Simulation summary

* Al15GdPm4 in R-3m, no. 166: PBE+U lattice parameter a 6.227 Å, c-axis length 36.33 Å
* TaMo3C4 in Pm-3m, on the lattice of TaV3C4: PBEsol modulus of rigidity (Hill average) 249.1 GPa, VRH Young's modulus 645.0 GPa, C11 1118 GPa, C12 227.0 GPa, C44 165.3 GPa
* BiGeSbTe4 in C2/m, no. 12, biaxial ε_∥ = -1%, (010) plane: r2SCAN strain energy E_s 1.758 meV atom⁻¹, average in-plane normal stress (+ tensile, − compressive) -0.837 GPa
* O2PbZn in P4/nmm, no. 129: PBEsol (remark: doubtful: the gap is so narrow that the bands may be inverted) hole effective mass (harmonic mean over directions) 0.803 m₀
* CaO6PbTi2 in Pmm2, no. 25: MACE-MPA-0 (machine-learned potential) (remark: doubtful: it relaxed to a cell whose proportions differ from the given one's by over 8%) E_form -2.88 eV atom⁻¹
* BiIn2P in R3m, no. 160, -2.4% [11-20] uniaxial strain: revTPSS calculated energy band gap 0.00 eV
* La2O4Zn in I4/mmm, no. 139: PBEsol E_form -2.85 eV atom⁻¹
* GeNi2Si in P2_1, no. 4: PBEsol minimum distance from Si to its nearest neighbors 2.335 Å, d_max from Si to its first coordination shell 2.886 Å
* GeO4Si in I-4, no. 82, -3% [100] uniaxial strain: PBE average volume per atom 15.5 Å3/atom
* N7Ti6Zr in R-3m, no. 166, P = 20 GPa: PBE average volume per atom 9.3 Å3/atom
* Al4GaInN6 in Cm, no. 8: PBE E_form -0.95 eV atom⁻¹
* AlSb in P63/mmc: r2SCAN average volume per atom 23.4 Å3/atom [measured: AlSb (F-43m): volume = 28.86 Å³/atom (diffraction)]
* MnFePt2 in I-4m2, -1.5% uniaxial strain along [001]: PBE lattice parameter a 3.795 Å, c-axis length 7.896 Å, density ρ 14.63 g/cc, avg. NN distance r_NN 2.683 Å, minimum distance from Mn to its nearest neighbors 2.683 Å, d_max from Mn to its first coordination shell 2.738 Å
* Bi2O8PTa in Cm, no. 8: PBE calculated minimum vertical band gap 3.163 eV
* thorium dodecaboride in Fm-3m, no. 225, (111)-plane biaxial strain: +2.4%, cell clamped out of plane: CHGNet 0.3.0 (machine-learned potential) strain energy E_s 11.31 meV atom⁻¹, average in-plane normal stress (+ tensile, − compressive) 9.694 GPa
* Hf2N5NbTi2 in Cm, no. 8, +2% [001] uniaxial strain, lateral dimensions fixed: MACE-MPA-0 (machine-learned potential) strain energy E_s 5.345 meV atom⁻¹, uniaxial stress σ (positive in tension) 7.603 GPa